bismuth scandium titanium oxide (Bi2ScTiO6) in R3
functional: optB86b-vdW
calculated E_gap: 0.00 eV

HfC in P63mc
functional: DFT (PBEsol)
heat of formation: -0.41 eV per atom
experiment: HfC (cubic face-centered, Fm-3m): formation enthalpy -55 kcal/mol, or -1.19 eV/atom

Mg12CdAgIn2 intermetallic in I4/mmm
functional: DFT (PBE)
ρ_calc: 3.490 g/cm3
mean nearest-neighbour distance: 3.108 Å
a-axis lattice constant: 6.288 Å
unit-cell parameter c: 17.84 Å
avg. distance from Ag to its 12 NNs: 3.108 Å
avg. distance from Cd to its 12 NNs: 3.135 Å

cobalt nickel silicide (CoNiSi2) in P21, (100)-oriented surface, 4.4-Å-thick slab
functional: DFT (PBE)
E_vac − EF: 4.72 eV

gallium aluminum nitride (Ga5AlN6) in Cm, neutral vacancy on the nitrogen sublattice (V_N) (site 1 of 6), 36-atom host supercell
functional: DFT (PBEsol)
average outward movement of the atoms coordinating the defect site: -0.038 Å
displacement d_max of the most displaced host atom: 0.111 Å

FeCoNi intermetallic in Imm2, (010)-oriented surface, 8.7-Å-thick slab
functional: DFT-LDA
surface energy σ: 3.05 J/m²

ordered Sn0.5Ge0.5O2 in P-421m
functional: DFT (PBEsol)
calculated largest eigenvalue gap in the neighborhood of the Fermi level: 0.951 eV
calculated occupied-unoccupied gap: 0.951 eV

chalcostibite copper antimony disulphide, (100)-oriented surface, 9.2-Å-thick slab
functional: DFT (PBE)
surface energy σ: 0.32 J/m²

H12CrN4Cl2I in C2/m, sulfur replacing chlorine (S_Cl), substituted fraction x = 1/4
functional: DFT (PBEsol)
a-axis lattice constant: 8.762 Å
b-axis length: 7.894 Å
unit-cell parameter c: 8.067 Å
avg. dopant–NN distance (3 neighbors): 2.217 Å
ΔV_atom/V_atom: -1.247 %

RuIrCo in Imm2, (100) surface, 5.4 Å film
functional: DFT (PBE)
total magnetic moment per atom: 0.55 μ_B/atom

Ni20B6Sn3 in Fm-3m
functional: WC
remark: doubtful: the moment doesn't fit the electron count, so bands are partly filled on this k-mesh
highest spin magnetic moment among all atomic sites: 0.029 μ_B

ordered GaTe0.25Se0.5S0.25 in P3m1, neutral tellurium-on-selenium antisite defect (Te_Se) (site 1 of 2), 32 atoms per supercell, pure elements as reference
functional: PET-OMat-S (machine-learned potential)
remark: doubtful: it includes the strain energy of another functional's geometry
defect formation enthalpy ΔHf: 0.65 eV

hafnium titanium molybdenum nitride (Hf3Ti2MoN6) in Pm
functional: r2SCAN meta-GGA
DOS within ~0.4 eV of EF: 0.363 states/eV per atom

ordered GaTe0.25Se0.75 in P2/m, nanosheet, 1L
functional: DFT-LDA
remark: doubtful: it includes the strain energy of another functional's geometry
heat of formation: -0.44 eV per atom

TiSiC2 in P3m1
functional: DFT (PBEsol)
atomic volume: 11.5 Å3/atom

In2BN3 in Cmc21
functional: DFT (PBEsol)
CBM effective mass: 0.17 mₑ

Pt5Au3 intermetallic in I4/mmm
functional: DFT (PBE)
DOS within ~0.4 eV of EF: 0.908 states/eV per atom
highest Γ-point phonon frequency of the simulation cell: 175.2 cm-1

tetragonal bismuthyl iodide in P4/nmm, nanosheet, 1L
functional: PBE+D3
electron affinity: 4.61 eV

MgGeTi2O6 in R3
functional: DFT (PBE)
bulk modulus B0: 143 GPa

SnSi3 in P21/m
functional: DFT (PBEsol)
atomic volume: 22.9 Å3/atom

ordered SnS1.5Se0.5 in Pmn21, nanosheet, 1L
functional: r2SCAN+D3(BJ)
remark: doubtful
ionisation energy: 6.54 eV

FeNiB2 in Pmn21
functional: DFT (PBE)
DOS within ~0.4 eV of EF: 0.478 states/eV per atom

2H ε-gallium monoselenide, nanosheet, 1L
functional: HSE06@PBE
calculated E_gap: 2.85 eV
experiment: GaSe (trilayer, P-6m2): band gap 2.3 eV (few layers, film, 3 layers, scanning tunnelling spectroscopy)

CSiO4 in I41md, phosphorus replacing oxygen (P_O) (1-fold site), substituted fraction x = 1/16
functional: HSEsol
calculated largest eigenvalue gap in the neighborhood of the Fermi level: 2.126 eV
calculated occupied-unoccupied gap: 0.391 eV
total spin magnetic moment of the cell: 1 μ_B
highest spin magnetic moment among all atomic sites: 0.268 μ_B